{"formula": "ordered Ga₀.₇₅Al₀.₂₅N", "sg": "Pmc2₁, No. 26", "case": "uniaxial strain ∥ [100]: +1.5%", "xc": "DFT (PBE)", "average volume per atom [A^3/atom]": 11.6}
{"formula": "cubic indium arsenide", "sg": "F4̄3m, No. 216", "case": "ε_biax = -1.5% in the (001) plane", "xc": "DFT (PBEsol)", "average volume per atom [A^3/atom]": 27.9, "experiment": "unstrained InAs (F-43m): volume = 27.79 Å³/atom (diffraction)"}
{"formula": "Cu", "sg": "Fm-3m", "xc": "GFN1-xTB (tight binding)", "average volume per atom [A^3/atom]": 14.0, "experiment": "volume = 11.81 Å³/atom (diffraction)"}
{"formula": "ordered HfNiGe₀.₅Si₀.₅", "sg": "Pmn2₁, No. 31", "xc": "DFT-LDA", "average volume per atom [A^3/atom]": 14.2}
{"formula": "In4Ga4S3Se5", "sg": "P3m1", "xc": "PBE+D3(BJ)", "average volume per atom [A^3/atom]": 25.7}
{"formula": "tungsten molybdenum silicide (W₂MoSi₆)", "sg": "C222, No. 21", "xc": "DFT (PBEsol)", "average volume per atom [A^3/atom]": 13.3}
{"formula": "palladium niobium selenide (Pd₃Nb₂Se₈)", "sg": "Pbam, No. 55", "case": "ε_biax = -2.4% in the (010) plane", "xc": "DFT (PBE)", "average volume per atom [A^3/atom]": 23.5}
{"formula": "LiPbP", "sg": "P42/mmc", "xc": "PET-MAD-S 1.6 (machine-learned potential)", "average volume per atom [A^3/atom]": 26.2}
{"formula": "ordered In₀.₅Ga₀.₅As", "sg": "P1, No. 1", "xc": "PET-OMAD-S (machine-learned potential)", "average volume per atom [A^3/atom]": 25.4}
{"formula": "RuNiAl₂ intermetallic", "sg": "P4/mmm, No. 123", "case": "ε_biax = -1% in the (110) plane", "xc": "PET-MAD-S 1.6 (machine-learned potential)", "average volume per atom [A^3/atom]": 12.4}
{"formula": "ordered Ga₀.₅Al₀.₅", "sg": "C2/m, No. 12", "case": "ε_biax = +1% in the (001) plane", "xc": "DFT (PBEsol)", "average volume per atom [A^3/atom]": 17.2}
{"formula": "copper nickel fluoride (CuNiF₄)", "sg": "Cmmm, No. 65", "case": "uniaxial strain ∥ [100]: +3%", "xc": "PET-OMat-S (machine-learned potential)", "average volume per atom [A^3/atom]": 11.8}